Simulation summary

With DFT (PBEsol), we obtain for Ge2N2O (Cmc21) (+1.6% biaxial strain in the (001) plane, other dimensions held) a calculated bandgap of 2.6 eV.
With HSEsol, we obtain for trigonal TiSiC2 (#156) a calculated smallest direct gap of 1.459 eV.
With DFT (PBEsol), we obtain for trigonal Ga6PN5 (#157) a density of 5.711 g/cm^3, a mean distance to the closest neighbouring atom of 1.982 Å, a unit-cell parameter a of 5.701 Å, a cell length c of 5.365 Å and a first-shell ⟨d⟩ at the Ga site of 1.987 Å.
Calculations on WMoS3Se (P3m1) (-3.6% uniaxial strain along [0001], other dimensions held) with HSE06@PBE yield a calculated bandgap of 0.9 eV.
With DFT (PBEsol), we obtain for orthorhombic NaBCl4 (#63) an average electron effective mass of 0.45 m0.
With DFT (PBE), we obtain for orthorhombic Ga3P2Sb (#44) a calculated smallest direct gap of 0.412 eV. Experimentally, Ga3P2Sb (alloy, F-43m) has a band gap of 1.7 eV (film, spectroscopic ellipsometry).
Calculations on tetragonal AlTaO4 (aluminum tantalate) (#115) (pressurized to 4 GPa) with GW (G0W0@PBE) yield a calculated smallest direct gap of 4.663 eV.
With r2SCAN meta-GGA, we obtain for monoclinic Na2PbO2 (sodium plumbite) (#15) a mean distance between the sodium site and the 2 closest atoms of 2.230 Å.
With DFT (PBEsol), we obtain for SnSTe (R3m) a volume per atom of 25 Å³ per atom.
With MACE-MPA-0 (machine-learned potential), we obtain for LiO (P42/mmc) (on the lattice of AgO) a lowest optical-branch frequency at the BZ center (negative for an imaginary mode) of 128.4 cm^-1.
Calculations on orthorhombic Co2MoTiSi2 (#26) (pressurized to 16 GPa) with DFT (PBEsol) yield a longest center-to-vertex distance in the Mo coordination polyhedron of 2.794 Å and a ΔV/V of -5.865 %.
Calculations on trigonal Mo2VN3 (#164) with DFT (PBE) yield a D(E) averaged from about 0.4 eV below to about 0.4 eV above EF of 0.490 states/eV per atom and a ΔE vs. P-6m2 order of -11.74 meV atom⁻¹.